How well do first-principles methods describe LiZnAsO4·H2O (Pna21)?

Volume
- expt.: 11.63 Å³/atom (293 K, diffraction)
- calculated, r2SCANh: 11.51 Å³/atom
- calculated, r2SCAN meta-GGA: 11.56 Å³/atom